First-principles data

Experiment gives Ge (Fd-3m) a volume of 22.64 Å³/atom (298 K, diffraction). r²SCAN predicts that 4H-germanium (P63/mmc, hexagonal) has an atomic volume of 22.8 Å³/atom. PBEsol+D3 predicts that Au2I4BrCl (Pm, monoclinic) has an atomic volume of 31.1 Å³/atom. r²SCAN gives CdHgOTe (P-4, tetragonal) an atomic volume of 24.6 Å³/atom. r²SCAN predicts that ScRhIn5 (P4/mmm, tetragonal) (under uniaxial strain of +1% in the [100] direction) has an atomic volume of 22.0 Å³/atom. HSE06 predicts that Au2In2SnSb (R3m, rhombohedral) has an atomic volume of 24.8 Å³/atom. r2SCAN+rVV10 predicts that Hf3Pd (Pm-3n, cubic) has an atomic volume of 19.5 Å³/atom. PBEsol predicts that Ga2ZnN (Cmcm, orthorhombic) has an atomic volume of 13.3 Å³/atom. PBEsol gives Sc3PtGaAl2SnGe (Ima2, orthorhombic) an atomic volume of 18.1 Å³/atom. PET-OMat-S (machine-learned potential) predicts that In9GaPb2 (P4/mmm, tetragonal) (remark: doubtful: it relaxed to a cell whose proportions differ from the given one's by over 8%) has an atomic volume of 27.7 Å³/atom. PBEsol predicts that Hf4Sb2AsP (P-3m1, trigonal) has an atomic volume of 20.5 Å³/atom. r²SCAN predicts that Co4Al2Si3Ge (Cm, monoclinic) has an atomic volume of 12.3 Å³/atom. SevenNet-l3i5 (machine-learned potential) predicts that SnSiO4 (Cmmm, orthorhombic) has an atomic volume of 10.1 Å³/atom. GFN1-xTB (tight binding) predicts that GeSi4 (I-4m2, tetragonal) has an atomic volume of 22.4 Å³/atom. Experimentally, unstrained Ti2N (P42/mnm) has a volume of 12.37 Å³/atom (diffraction). r²SCAN predicts that ε-dititanium nitride (+2.4% (100) biaxial strain) has an atomic volume of 12.6 Å³/atom. PET-OMat-S (machine-learned potential) predicts that Fe3Ni (Pm-3n, cubic) has an atomic volume of 11.7 Å³/atom. rev-vdW-DF2 predicts that Hf2W2SSe7 (P3m1, trigonal) has an atomic volume of 22.1 Å³/atom.